Calculated properties

## Hf3ZrSe8 (R-3m)
r2SCAN+rVV10 results
volume: 26.0 Å³ per atom

## Ca1 N3 Sr7 (P3m1, no. 156)
r2SCAN+rVV10 results
volume: 31.7 Å³ per atom

## AgIn0.9Ga0.1Te2 (I-42d, no. 122), randomly mixed alloy
r2SCAN+rVV10 results
volume: 33.1 Å³ per atom

## Br2 Pd1 Te1 (P-1, no. 2)
r2SCAN+rVV10 results
volume: 26.8 Å³ per atom

## Ta0.222Nb0.778Ge2 (P6222, no. 180), randomly mixed alloy
r²SCAN results
volume: 16.1 Å³ per atom

## LaV0.5Fe0.5O3 (P21/c, no. 14), randomly mixed alloy
r2SCAN+U results
volume: 12.2 Å³ per atom

## BiScSe3 (P21/m)
r2SCAN+rVV10 results
volume: 27.4 Å³ per atom

## Cu1 Nb13 O33 (C2/m, no. 12)
r²SCAN results
volume: 14.2 Å³ per atom
measured: volume = 14.04 Å³/atom (294 K, diffraction)

## AgIn0.633Al0.367O2 (R-3m, no. 166), randomly mixed alloy
r²SCAN results
volume: 13.3 Å³ per atom

## Sr3Gd4O9 (R3)
r²SCAN results
volume: 16.7 Å³ per atom

## MgMoO4 (C2/c)
r2SCAN+rVV10 results
volume: 11.6 Å³ per atom
measured: MgMoO4 (C2/m): volume = 13.23 Å³/atom (293 K, diffraction)

## Hf0.625Sn0.375O2 (Pbcn, no. 60), randomly mixed alloy
r²SCAN results
volume: 12.1 Å³ per atom

## Ca2 Mn1 Nb1 O6 (P21/c, no. 14)
r²SCAN results
volume: 11.6 Å³ per atom

## Re0.5Hf0.5 (P63/mmc, no. 194), randomly mixed alloy
r²SCAN results
remark: The cell didn't keep the structure that is given, since the atoms of one kind of site moved 0.43 Å together, its atoms lie 0.41 Å (rms) from their sites and it was strained by 11%, so its values are those of a distorted form
volume: 17.5 Å³ per atom

## Ti2Al0.25In0.75C (P63/mmc, no. 194), randomly mixed alloy
r²SCAN results
volume: 14.7 Å³ per atom

## Fe2 K1 P2 Rb1 (P4mm, no. 99)
r2SCAN+rVV10 results
volume: 27.3 Å³ per atom

## YCo5Si3 (P63/m)
r²SCAN results
volume: 12.5 Å³ per atom

## MgTi0.25Ge0.75O3 (R-3, no. 148), randomly mixed alloy
r²SCAN results
volume: 9.8 Å³ per atom

## (Bi0.625Ru0.375)2Te3 (R-3m, no. 166), randomly mixed alloy
r2SCAN+rVV10 results
volume: 29.9 Å³ per atom

## Ca3 Ge1 N3 (R-3, no. 148)
r²SCAN results
volume: 16.1 Å³ per atom

## Cu2TcBr6 (R-3)
r2SCAN+rVV10 results
volume: 25.1 Å³ per atom

## GaSbP (24.4% P) (F-43m, no. 216), randomly mixed alloy
r2SCAN+rVV10 results
volume: 26.1 Å³ per atom

## Ba1 Bi2 F12 (P1, no. 1)
r2SCAN+rVV10 results
volume: 15.4 Å³ per atom

## BeTe (F-43m)
r²SCAN results
volume: 22.6 Å³ per atom